Q: What does PBE+D3(BJ) give for a free-standing 2D crystal of W2SSe3 (Pmc21) (layer number N = 1) (remark: doubtful)?
A: The IP is 5.34 eV.

Task: estimate the WC result for a free-standing 2D crystal of epsilon-MoO3 (2-layer).
Answer: IP 8.47 eV
When MoO3 (Pnma) is measured, the ionisation energy is 9.5 eV.

Task: estimate the DFT-PBE result for a free-standing 2D crystal of SnPtS4 (P2/m) (2-layer).
Answer: IP 6.11 eV

Task: estimate the HSE03 result for a free-standing 2D crystal of BiSbSTe2 (R3m) (2-layer) (remark: doubtful).
Answer: IP 6.16 eV

Q: What does DFT (LDA) give for cubic BN(1 1 0) surface (5.1-Å-thick slab)?
A: The IP is 6.83 eV.

Q: What does revTPSS give for a free-standing 2D crystal of Bi2Sb4Se6Te3?
A: The IP is 5.67 eV.

Task: estimate the HSE06@PBE result for GaAlN2(0 1 0) surface (Pmc21) (5.5-Å-thick slab).
Answer: IP 6.58 eV

Q: What does vdW-DF give for ScInO3(11-20) surface (R3c) (10.8-Å-thick slab)?
A: The IP is 6.58 eV.

Task: estimate the DFT-PBEsol result for P_Se in a sheet of MoSe2 (dopant: P, 7.14%).
Answer: IP 5.30 eV

Task: estimate the RPBE result for cubic Ag2O(1 1 1) surface (10.9-Å-thick slab).
Answer: IP 4.76 eV

Task: estimate the DFT-r2SCAN result for Cd5S4Se(1 0 0) surface (Imm2) (4.2-Å-thick slab).
Answer: IP 6.17 eV

Task: estimate the DFT-HSE06 result for monoclinic AlNbO4(1 0 0) surface (5.8-Å-thick slab).
Answer: IP 8.66 eV

Task: estimate the HSE06@PBE result for beta-Sn3N4(0001) surface (5.2-Å-thick slab).
Answer: IP 6.47 eV
As measured, Sn3N4 (Fd-3m) has an ionisation energy of 5.9 eV (film).

Task: estimate the DFT-HSE06 result for BeZn2SSe2(11-20) surface (P3m1) (9.5-Å-thick slab).
Answer: IP 6.39 eV

Q: What does DFT-PBEsol give for the (010) surface of KLaC2O6 (Cm) (7.8 Å film)?
A: The IP is 6.37 eV.

Task: estimate the DFT-PBE result for GaAl2As3(11-20) surface (P3m1) (10.1-Å-thick slab).
Answer: IP 5.08 eV